ordered Sn0.2Si0.8C [I-4, No. 82] / GFN1-xTB (tight binding) / V/N: 11.6 Å3/atom
PdTaNbSe6, 2D slab / rVV10 / electronic DOS in a window of about ±0.2 eV centered on the Fermi energy: 0.188 states/eV per atom
VSe2, 2D slab / DFT (LDA) / electronic DOS in a window of about ±0.2 eV centered on the Fermi energy: 0.746 states/eV per atom / spin polarization near the Fermi level: -9.89 % / maximum spin magnetic moment on a single atom: 0.225 μB
cubic diamond (C), at 1.5 GPa / GW (G0W0 from PBE) / calculated E_gap: 5.61 eV [experiment: C (diamond, Fd-3m) at ambient pressure: band gap = 5.5 eV (298 K)]
CaPbTi2O6 [P4/mmm, No. 123] / DFT (PBE) / V/N: 12.1 Å3/atom
SrCuZnGe2 [I-4m2], +0.75% biaxial strain in the (001) plane / r²SCAN+rVV10 / electronic DOS in a window of about ±0.2 eV centered on the Fermi energy: 0.220 states/eV per atom
PbFeO3 [Pm-3m, No. 221] / DFT (PBEsol) / V/N: 11.2 Å3/atom
spinel HgCr2S4, +0.5% uniaxial strain along [001] / DFT (PBEsol) / electronic DOS in a window of about ±0.4 eV centered on the Fermi energy: 0.090 states/eV per atom / spin polarization near the Fermi level: 37.65 % / maximum spin magnetic moment on a single atom: 2.859 μB / energy difference ΔE with respect to the unstrained lattice: 0.082 meV/atom / uniaxial stress (tension positive): 0.309 GPa [experiment: HgCr2S4 (Fd-3m): ordered moment = 2.7 μB (for Cr, give or take 0.1, at 1.5 K, by neutron diffraction, on a powder)]
epsilon-Ag3Sn [Pmmn] / DFT (PBEsol) / a: 4.769 Å / unit-cell parameter b: 5.919 Å / unit-cell parameter c: 5.146 Å / density: 10.11 g cm⁻³ / average distance from each atom to its closest neighbor: 2.921 Å / minimum first-shell coordination distance d_min of Sn: 2.935 Å [experiment: a = 4.78, b = 5.968, c = 5.184 Å (diffraction, on the paper's own axes), density = 9.93 g/cm³ (Cu3Ti type (oP8))]
HfZr2C2N [P3m1, No. 156] / DFT (LDA) (remark: doubtful: it includes the strain energy of another functional's geometry) / formation energy from the elements: -1.41 eV atom⁻¹
Cd4SnSiO8 [I-4, No. 82] / DFT (PBEsol) / V/N: 14.5 Å3/atom
ScNb2VB4 [P1], P1 order with 50% unlike pairs / r²SCAN+rVV10 / V/N: 11.1 Å3/atom